DFT results

| Formula | Space group | Case | lab value | Functional | Result |
|---|---|---|---|---|---|
| TaZrHfS6 | No. 8 | - | - | PBE+D3(BJ) | cell parameter a 13.02 Å; unit cell dimension b 3.502 Å; lattice parameter c 8.364 Å; volumetric mass density 5.804 g/cm^3; average nearest-neighbor distance 2.496 Å; conventional-cell β 105.3 degrees |
| Ga2In2STe3 | No. 156 | In-site Cd (next to 1 In and 3 Te), 1-in-8 replacement | - | r2SCAN+D3(BJ) | cell parameter a 4.071 Å; lattice parameter c 16.95 Å; ⟨d⟩ from the doped site to its 4 NNs 2.787 Å; relative change in volume per atom -1.466 % |
| zinc-blende AlP | No. 216 | - | a = 5.467 Å, density = 2.4 g/cm³ (cubic, 300 K) | DFT-PBEsol | cell parameter a 5.469 Å; volumetric mass density 2.353 g/cm^3; average nearest-neighbor distance 2.368 Å; minimum interatomic distance 2.368 Å |
| ordered Ga0.5Al0.5P | No. 160 | - | - | DFT-PBE | cell parameter a 3.893 Å; lattice parameter c 19.07 Å; volumetric mass density 3.157 g/cm^3; average nearest-neighbor distance 2.382 Å; average distance from Ga to its 4 nearest neighbors 2.387 Å |
| InGaS3 | Cm | Cd substituting for In (6-fold site), 25% Cd | - | DFT-PBE | cell parameter a 17.23 Å; unit cell dimension b 3.763 Å; lattice parameter c 7.233 Å; ⟨d⟩ from the doped site to its 6 NNs 2.695 Å; relative change in volume per atom 4.363 % |
| Nb2TaZrN4 | No. 156 | Ta-site Sb, 1-in-4 replacement | - | DFT-PBEsol | cell parameter a 3.022 Å; lattice parameter c 11.08 Å; ⟨d⟩ from the doped site to its 6 NNs 2.358 Å; relative change in volume per atom 2.186 % |
| Sb3GaSe4Te2 | - | Se-site Br (site 3 of 4) in a sheet, 1-in-8 replacement | - | DFT-r2SCAN | cell parameter a 4.137 Å; unit cell dimension b 7.195 Å; vertical distance between the top and bottom atoms 7.238 Å; ⟨d⟩ from the doped site to its 3 NNs 3.107 Å; areal strain based on area per atom 1.640 % |
| In4AuIr | No. 166 | - | - | DFT-PBE | cell parameter a 4.621 Å; lattice parameter c 22.70 Å; volumetric mass density 10.07 g/cm^3; average nearest-neighbor distance 2.776 Å; minimum interatomic distance 2.738 Å |
| GaIn3Se3S | No. 156 | S-site P, 1-in-4 replacement | - | PBE+D3(BJ) | cell parameter a 3.946 Å; lattice parameter c 16.25 Å; ⟨d⟩ from the doped site to its 3 NNs 2.513 Å; relative change in volume per atom -0.507 % |
| sulvanite-type Cu3TaS4 | P-43m | Co substituting for Cu, 1 in 12 | - | DFT-PBEsol | cell parameter a 5.409 Å; ⟨d⟩ from the doped site to its 4 NNs 2.252 Å; relative change in volume per atom -0.269 % |
| ordered ZnS0.75Se0.25 | No. 156 | Se-site As (site 1 of 2), 16.7% As substitution | - | DFT-PBE | cell parameter a 3.885 Å; lattice parameter c 25.61 Å; ⟨d⟩ from the doped site to its 4 NNs 2.411 Å; relative change in volume per atom -0.093 % |
| IrNi3Si4 | No. 6 | - | - | DFT-PBEsol | cell parameter a 5.179 Å; unit cell dimension b 3.359 Å; lattice parameter c 5.739 Å; conventional-cell β 90.03 degrees |